Calculated properties

Calculations on BiPZn3 (space group No. 47) (P = 16 GPa) with PBEsol yield a ρ of 8.386 g/cm3, a mean nearest-neighbour distance of 2.369 Å and a Bi-site bond length averaged over the 6 nearest neighbours of 2.840 Å.
Calculations on bcc nickel with PBEsol yield an average DOS within approximately ±0.2 eV of the Fermi level of 1.693 states/eV per atom, a mean Fermi speed of 2.670 10⁵ m/s, a spin polarization near the Fermi level of -57.12 %, a maximum spin magnetic moment on a single atom of 0.548 Bohr magnetons and a structural energy difference ΔE relative to the fcc phase of 106.4 meV/atom. As measured, Ni (Fm-3m) has an ordered moment of 0.6 μB (for Ni, reduced to saturation at 0 K).